Computed values

Crystal  Space group  Case  Theory  Remark  Mean atomic volume [Å³ per atom]  experiment
Cr3Si-type V₃Ni  -  -  PET-OMat-S (machine-learned potential)  -  13  -
ZnCdTi₂O₆  R3  (2,2) superlattice  MACE-MPA-0+D3(BJ) (machine-learned potential)  -  11  -
ZnRuPt3  P2/c  2 + 2 superlattice  SevenNet-0 (machine-learned potential)  -  15  -
Y₂Co₄SiGe  Amm2  (1,1) superlattice  DFT-PBEsol  -  15  -
CoPdMnNi  P3m1  (3,3) superlattice  SevenNet-l3i5 (machine-learned potential)  -  12  -
TlRbLi₂TeSe  Pm  (2,2) superlattice  DFT-PBEsol  -  27  -
VSe2  P-3m1  -  rev-vdW-DF2  not the ground state; doubtful  20  -
Ca₂MoSeO₈  P2/c  (2,2) superlattice  DFT (r2SCAN)  -  13  -
ordered InSe₀.₅S₀.₅  P4/nmm  (2,2) superlattice  hybrid DFT (HSE06)  -  24  -
B2 RhAl  Pm-3m  -  DFT (r2SCAN)  -  13  -
Ti₂Al₃Pt₃  R-3m  (1,1) superlattice  DFT (r2SCAN)  -  15  -
Cr3Fe3N2  P321  1 + 1 superlattice  DFT (r2SCAN)  doubtful  11  -
MoWRhCo  Pmmm  1 + 1 superlattice  DFT-PBEsol  -  13  -
InTe  P6₃/mmc  -  DFT (r2SCAN)  -  31  InTe (Fm-3m): volume = 29.22 Å³/atom (diffraction)
Hf₂Sc₄CuAu  Pmmm  (2,2) superlattice  PET-OMat-S (machine-learned potential)  -  21  -
MgAgAs  P4/nmm  -  DFT (r2SCAN)  -  19  MgAgAs (F-43m): volume = 20.25 Å³/atom (diffraction)
SiGeS2Se2  C2/m  1 + 1 superlattice  PET-OMat-S+D3(BJ) (machine-learned potential)  -  26  -
BaSrPb₂Br₂  R-3m  (2,2) superlattice  DFT-PBEsol  -  35  -
ordered TiI₂.₅Br₀.₅  Amm2  -  rev-vdW-DF2  -  34  -
Ti2Al2N  R-3m  -  DFT (r2SCAN)  -  14  -
ordered Pd₂Te₀.₅S₀.₅  P-6m2  (1,1) superlattice  optPBE-vdW  -  19  -
Zr₃Ta₃Ir₂  R32  -  DFT (r2SCAN)  -  18  -
Ni₂CuPb  Pmmn  -  DFT (r2SCAN)  -  14  -
BaAg₂As₂  I4/mmm  -  DFT-PBEsol  -  23  volume = 23.02 Å³/atom (295 K, diffraction)